{"compound": "Zr2InS4", "space_group": "P2/m", "method": "SG4", "atomic volume [Å3/atom]": 24.1}
{"compound": "Ag3K3Sb2", "space_group": "#166", "method": "MS2", "atomic volume [Å3/atom]": 30.7}
{"compound": "GaIn3N3Sb", "space_group": "#25", "method": "HSE", "atomic volume [Å3/atom]": 17.7}
{"compound": "Sn2AuNi2Pd", "space_group": "#65", "method": "r²SCAN", "atomic volume [Å3/atom]": 17.7}
{"compound": "ZnAl2B6", "space_group": "P6/mmm", "method": "rSCAN", "atomic volume [Å3/atom]": 8.6}
{"compound": "SnSi2", "space_group": "#119", "system": "2 GPa", "method": "LDA", "atomic volume [Å3/atom]": 23.6}
{"compound": "TaWTiC3", "space_group": "#156", "method": "HSE", "atomic volume [Å3/atom]": 10.4}
{"compound": "Pb5S4Se", "space_group": "I4/mmm", "method": "GGA-PBEsol", "atomic volume [Å3/atom]": 26.3}
{"compound": "RuNi3Nb8", "space_group": "#12", "method": "HSE", "atomic volume [Å3/atom]": 15.6}
{"compound": "Nb2VBi", "space_group": "P4/mmm", "method": "r²SCAN+SOC", "atomic volume [Å3/atom]": 18.6}
{"compound": "AgCuHf", "space_group": "#107", "method": "BEEF-vdW", "atomic volume [Å3/atom]": 17.3}
{"compound": "ScGe2", "space_group": "Cmcm", "system": "+3.6% uniaxial strain along [001]", "method": "HISS", "atomic volume [Å3/atom]": 18.5}
{"compound": "Zn4BeSSe4", "space_group": "#160", "method": "r²SCAN+SOC", "atomic volume [Å3/atom]": 21.0}
{"compound": "NiAu3In2", "space_group": "P-3m1", "method": "HISS", "atomic volume [Å3/atom]": 17.4}
{"compound": "Li2SOH2", "space_group": "#31", "method": "B3LYP", "atomic volume [Å3/atom]": 11.5}
{"compound": "Pb5SSe2Te2", "space_group": "#160", "method": "HSE12s", "atomic volume [Å3/atom]": 30.7}
{"compound": "YBS3", "space_group": "#12", "system": "biaxially strained by +0.75% in the (001) plane", "method": "GGA-PBEsol", "atomic volume [Å3/atom]": 17.7}
{"compound": "CuIn", "space_group": "P63/mmc", "system": "-1.5% uniaxial strain along [1-100]", "method": "HSE", "remark": "doubtful: the k-mesh, or the interpolation on it, may be too coarse", "atomic volume [Å3/atom]": 19.0}
{"compound": "MgPb5", "space_group": "P-62m", "method": "HSE", "atomic volume [Å3/atom]": 29.6}
{"compound": "PtCs2H2", "space_group": "#139", "method": "r²SCAN+SOC", "atomic volume [Å3/atom]": 26.3}
{"compound": "ordered AlP0.25Sb0.75", "space_group": "#38", "method": "r²SCAN", "atomic volume [Å3/atom]": 27.0}
{"compound": "CoCu2Ba2O2S2", "space_group": "#139", "method": "PET-OMat-S (machine-learned potential)", "remark": "doubtful: it relaxed to a cell whose proportions differ from the given one's by over 8%", "atomic volume [Å3/atom]": 17.7}
{"compound": "Sn2Ca2AsP", "space_group": "#99", "method": "PET-MAD-S 1.6 (machine-learned potential)", "atomic volume [Å3/atom]": 26.4}
{"compound": "Ge4Se2STe", "space_group": "#65", "method": "SevenNet-l3i5 (machine-learned potential)", "atomic volume [Å3/atom]": 23.2}
{"compound": "Nb2PtNi", "space_group": "P4/mmm", "method": "HSE", "atomic volume [Å3/atom]": 15.0}
{"compound": "ZnO", "space_group": "F-43m", "system": "-1.6% uniaxial strain along [110]", "method": "GGA-PBEsol", "atomic volume [Å3/atom]": 11.7, "experimental value": "unstrained ZnO (P63mc): volume = 11.90 Å³/atom (293 K, diffraction)"}
{"compound": "Ga2BAs3", "space_group": "#119", "system": "biaxially strained by +1.5% in the (001) plane", "method": "GGA-PBEsol", "atomic volume [Å3/atom]": 19.8}
{"compound": "LiCa2O2Br", "space_group": "#166", "method": "GGA-PBEsol", "atomic volume [Å3/atom]": 18.4}
{"compound": "PbVO2", "space_group": "#166", "method": "GGA-PBEsol", "atomic volume [Å3/atom]": 14.2}
{"compound": "K3ClBr2", "space_group": "#164", "system": "1.5 GPa", "method": "GGA-PBEsol", "atomic volume [Å3/atom]": 31.0}
{"compound": "NiYB2", "space_group": "#38", "system": "4 GPa", "method": "HISS", "atomic volume [Å3/atom]": 13.1}
{"compound": "CsRbPtC2", "space_group": "P3m1", "method": "PET-OMat-S (machine-learned potential)", "atomic volume [Å3/atom]": 28.6}